ordered Si$_{0.5}$Ge$_{0.5}$C (P3m1, no. 156), at 8 GPa
functional: r2SCAN
theoretical minimum direct energy gap: 3.687 eV

HfSn$_{3}$S$_{3}$Se$_{5}$ (P3m1, no. 156), +2% biaxial strain in the (0001) plane
functional: HLE17
threshold energy for strong absorption (10 per micrometer): 1.909 eV
R(589 nm): 33.12 %
n(589 nm): 3.529
imaginary part of the refractive index at 589 nm: 0.771
n(193 nm): 1.931
imaginary part of the refractive index at 193 nm: 2.118

PbSn4HgSe6 (P2/m), +3% biaxial strain in the (010) plane
functional: v2-sregTM
electronic DOS in a window of about ±0.4 eV centered on the Fermi energy: 0.193 states/eV per atom

ZnCdMg$_{2}$Te$_{4}$ (C2, no. 5)
functional: PBEsol
hole conductivity effective mass (directional harmonic mean): 0.283 m_0
configurational energy (P-4m2 ordering taken as zero): -3.801 meV per atom

PtPd$_{3}$V$_{4}$ (Fmm2, no. 42)
functional: MACE-MPA-0 (machine-learned potential)
incompressibility: 170 GPa

A15 AuV$_{3}$
functional: PET-OMat-S (machine-learned potential)
volume per atom: 14.5 A^3/atom
measured: AuV3 (Pm-3m): volume = 15.57 Å³/atom (diffraction)

BaVAs2O8 (C2/m)
functional: r2SCAN
unit-cell parameter a: 8.209 angstrom
b: 5.445 angstrom
lattice parameter c: 7.778 angstrom
crystallographic density D$_{x}$: 4.471 g/cm3
mean NN distance: 1.795 angstrom
angle between the a and c axes of the conventional cell: 95.11 deg

Np2Rh2Sn (P4/mbm), +3% uniaxial strain along [001], other dimensions held
functional: TASK
net magnetization: 1.51 μB/atom

GaHg$_{2}$CuTe$_{4}$ (I-4, no. 82)
functional: PBEsol
remark: without LO-TO splitting
highest-frequency Γ mode without LO–TO splitting: 203 cm^-1

AlIrO$_{4}$ (Pmmm, no. 47), Pmmm order with 0% unlike pairs
functional: MACE-MPA-0 (machine-learned potential)
configurational energy (I41md ordering taken as zero): 91.65 meV per atom

ordered HgSe$_{0.5}$Te$_{0.5}$ (Pmmn, no. 59)
functional: PBEsol
ΔH$_{f}$: -0.08 eV per atom

HgCd$_{2}$MgTe$_{4}$ (P3m1, no. 156), P3m1 order with 10% unlike pairs
functional: LDA
theoretical band gap E$_{g}$: 0.56 eV